DFT results

When B2 AlRu (Pm-3m) is calculated with DFT (PBE), the crystal density is 7.851 g/cm³, the mean nearest-neighbour distance is 2.601 Å, the cell parameter a is 3.003 Å and the average nearest-neighbor distance at the 8-coordinate Al site is 2.601 Å. When it is measured, the density is 7.95 g/cm³ (B2) and a = 2.992 Å (quoted from Fleischer et al.).

We ran DFT (PBE) on In2CuAg5 (Pmm2) and found that its crystal density is 9.465 g/cm³, its mean nearest-neighbour distance is 2.906 Å, its cell parameter a is 4.781 Å, its unit-cell parameter b is 5.901 Å, its unit-cell edge length c is 5.177 Å and its average nearest-neighbor distance at the 12-coordinate In site is 2.962 Å.

When NiNdO3 (Pm-3m) is calculated with DFT (PBE), the crystal density is 7.665 g/cm³, the mean nearest-neighbour distance is 2.051 Å, the cell parameter a is 3.788 Å and the average nearest-neighbor distance at the 6-coordinate Ni site is 1.894 Å.

We ran DFT (PBEsol) on Sr10As5ClBr4 (R-3m) and found that its crystal density is 4.211 g/cm³, its mean nearest-neighbour distance is 3.102 Å, its cell parameter a is 4.495 Å, its unit-cell edge length c is 108.6 Å and its average nearest-neighbor distance at the 6-coordinate Sr site is 3.170 Å.

When ZnCdSSe (P-6m2) is calculated with rev-vdW-DF2, the crystal density is 4.446 g/cm³, the mean nearest-neighbour distance is 2.453 Å, the cell parameter a is 4.109 Å, the unit-cell edge length c is 14.76 Å and the average nearest-neighbor distance at the 3-coordinate Cd site is 2.527 Å.

We ran DFT (PBE) on B2 AlNi (Pm-3m) (-3% biaxial strain in the (110) plane) and found that its crystal density is 6.130 g/cm³, its mean nearest-neighbour distance is 2.431 Å, its distance from aluminum to the closest atom in its first coordination shell is 2.431 Å, its distance from Al to its farthest first-shell neighbor is 2.512 Å and its strain perpendicular to the (110) plane is 1.818 %. As measured, unstrained AlNi (Pm-3m) has a density of 5.86 g/cm³.

When ordered GaTe0.5S0.5 (Ima2) is calculated with DFT (PBEsol), the crystal density is 5.306 g/cm³, the mean nearest-neighbour distance is 2.585 Å, the cell parameter a is 6.202 Å, the unit-cell parameter b is 7.740 Å, the unit-cell edge length c is 7.800 Å and the average nearest-neighbor distance at the 2-coordinate Ga site is 2.700 Å.

We ran DFT (PBEsol) on TiO2-II and found that its crystal density is 4.348 g/cm³, its mean nearest-neighbour distance is 1.871 Å, its cell parameter a is 4.541 Å, its unit-cell parameter b is 5.498 Å, its unit-cell edge length c is 4.886 Å and its average nearest-neighbor distance at the 6-coordinate Ti site is 1.968 Å. When it is measured, the density is 4350 kg/m³, or 4.35 g/cm³ (α-PbO2 type, theoretical density from unit cell) and a = 4.531, b = 5.501, c = 4.906 Å (powder, on the paper's own axes).